Calculated properties

Within r2SCAN, rhombohedral AlLaO3 (+1% [11-20] uniaxial strain) (remark: without LO-TO splitting) is found to have a highest phonon wavenumber at q = 0 (without LO–TO splitting) of 764 cm-1.
ZrNbSn (space group I4/mmm) (+1% biaxial strain in the (110) plane) was studied in HSE06 (remark: without LO-TO splitting), where its highest phonon wavenumber at q = 0 (without LO–TO splitting) equals 236 cm-1.
In the lab, unstrained Se2Ta (P63/mmc) shows a volume of 21.58 Å³/atom (diffraction). Within r2SCAN+D3(BJ), 1T-Se2Ta (-1% [1-100] uniaxial strain) is found to have a V/N of 22 Å³/atom.
Cd3MgSe4 (space group P-43m) (keeping the MgCd3S4 lattice) was studied in HSE06, where its calculated direct band gap equals 2.426 eV.
Within RPA@r2SCAN, B2PSb (space group R3m) is found to have a heat of formation of 0.0 eV atom⁻¹.
Cu2GeO4 (space group C2/c) (+1.2% [100] uniaxial strain) was studied in HSE06, where its frequency of the lowest Γ-point optical mode (negative values denote imaginary frequencies) equals 117.1 cm-1.
Within DD-r2SCANH, HLaS (space group P-6m2) is found to have a calculated energy gap of 3.3 eV.
Within r2SCAN+rVV10, GeS3TeZr (space group P3m1) is found to have an average DOS within approximately ±0.2 eV of the Fermi level of 0.184 states/eV per atom.
Within HISS, Ni5Ta (space group Cmmm) (under biaxial strain of -1.5% in the (001) plane) is found to have a calculated energy gap of 0.0 eV.
AuF6La (space group Fm-3m) was studied in PBEsol, where its heat of formation equals -2.4 eV atom⁻¹.
Al7Cu (space group P4/mmm) was studied in r2SCAN-L (remark: doubtful), where its average DOS within approximately ±0.2 eV of the Fermi level equals 0.354 states/eV per atom.
In the lab, unstrained CuGaO2 (R-3m) shows a volume of 11.32 Å³/atom (diffraction). delafossite CuGaO2 (space group R-3m) (+1.6% [0001] uniaxial strain) was studied in r2SCAN, where its V/N equals 11 Å³/atom.
Within PBEsol, Mn3Nb2Sn (space group R-3m) (keeping the Nb2Mn3Ge lattice) is found to have an average DOS within approximately ±0.2 eV of the Fermi level of 1.012 states/eV per atom, a spin polarization near the Fermi level of 52.28 % and a maximum site-projected spin moment of 1.034 Bohr magnetons.
F6PtZr (space group R-3) was studied in SevenNet-0 (machine-learned potential) (remark: doubtful: it relaxed to a cell whose proportions differ from the given one's by over 8%; without LO-TO splitting), where its highest phonon wavenumber at q = 0 (without LO–TO splitting) equals 590 cm-1.
CrTi4 (space group I4/m) was studied in OFR2, where its average DOS within approximately ±0.2 eV of the Fermi level equals 1.371 states/eV per atom.
Ca2O7SY4 (space group R3m) (keeping the Ca2In4SO7 lattice) was studied in r2SCAN+D3(BJ)-ATM, where its calculated energy gap equals 3.8 eV.
Mo8NbTa (space group Cmmm) was studied in LDA, where its average DOS within approximately ±0.2 eV of the Fermi level equals 0.504 states/eV per atom.
CO6Sr2W (space group P-1) was studied in HSE06, where its elastic Debye temperature θ_D equals 392.6 K.
Within r2SCAN, I4Na2Pb (space group Cmmm) (under biaxial strain of +2.4% in the (001) plane) (remark: without LO-TO splitting) is found to have a highest phonon wavenumber at q = 0 (without LO–TO splitting) of 151 cm-1.
Within r2SCAN, CuSc2Sn (space group P4/mmm) is found to have a product of resistivity and electron mean free path in the ab plane of 12.78 10⁻¹⁶ Ω m² and a ρ × λ parallel to the c axis of 31.57 10⁻¹⁶ Ω m².
kesterite Cu2GeS4Zn (space group I-4) (under biaxial strain of +2% in the (100) plane) was studied in PBEsol, where its V/N equals 18 Å³/atom.
AlMo2Sb3 (space group P-4m2) (keeping the Nb2AlSb3 lattice) was studied in HISS, where its average DOS within approximately ±0.2 eV of the Fermi level equals 0.620 states/eV per atom.
AgAuCu2Sn2 (space group I4mm) (+3.6% shear, axes [110] and [001]) was studied in r2SCAN, where its average DOS within approximately ±0.2 eV of the Fermi level equals 0.298 states/eV per atom, its energy relative to the unstrained structure equals 1.449 meV atom⁻¹ and its shear stress σ_s equals 0.660 GPa.
Within PBEsol, F3Na3O3W (space group R3) is found to have a V/N of 13 Å³/atom.